First-principles data

Crystal  Space group  Case  Method  Volume [Å³/atom]  lab value
HfNbO4  I-4m2  at 8 GPa  DFT-r2SCAN  13.0  -
RhSi2  Fm-3m  -  DFT-HSE06  14.8  -
Ir2Ni  Immm  -  SG4  12.9  -
NiAs-type magnesium selenide  -  biaxial ε∥ = +2%, (0001) plane  DFT-r2SCAN  21.1  -
TiClI3  P63mc  at 6 GPa  HSE06+D3  30.7  -
ZrSi3CGe3  Pmm2  -  DFT-PBEsol  19.3  -
Cs2AgCl7  I4/mmm  +1.6% axial strain in the [001] direction  DFT (LDA)  27.5  -
ordered AgCl0.75Br0.25  I-42m  +1.5% axial strain in the [001] direction  MACE-MPA-0 (machine-learned potential)  29.0  -
ordered Nb0.5Ta0.5Al3  P4/mmm  -  PET-MAD-S 1.6 (machine-learned potential)  15.7  -
Mn2InGe  I4mm  -  r2SCAN+rVV10  17.6  -
MgBiO3  R-3  biaxial ε∥ = -1%, (10-10) plane  BEEF-vdW  13.9  -
BeCdPb2P4  I-4  -  DFT-PBEsol  23.3  -
VAl3 (vanadium trialuminide)  Pm-3m  at 12 GPa  HISS  13.2  -
BaZnGe3  I4mm  -  MS-PBEl  22.6  -
HgGa4P4S  R3m  -  DFT-HSE06  21.3  -
CsTiO6I  P312  -  DFT-r2SCAN  17.5  -
GaAlSTe2  Cc  -  PBEsol+D3  27.1  -
half-Heusler ZrRuTe  -  +2.4% axial strain in the [111] direction  DFT (LDA)  20.2  -
theta-Al2Cu  I4/mcm  -  DFT (LDA)  14.0  volume 14.96 Å³/atom (diffraction)
Ga2AlN3  P-3m1  -  PET-MAD-S 1.6 (machine-learned potential)  9.0  -
Pb4SnTe5  R-3m  biaxial ε∥ = -1%, (0001) plane  MACE-MPA-0 (machine-learned potential)  34.6  -
PtPd6Ag  Fm-3m  -  EAM (force field)  14.9  -
Ba2CuZnGe2  P-6m2  -  DFT-r2SCAN  26.9  -
Cs2AgAuTe2  P-6m2  -  optB88-vdW  38.2  -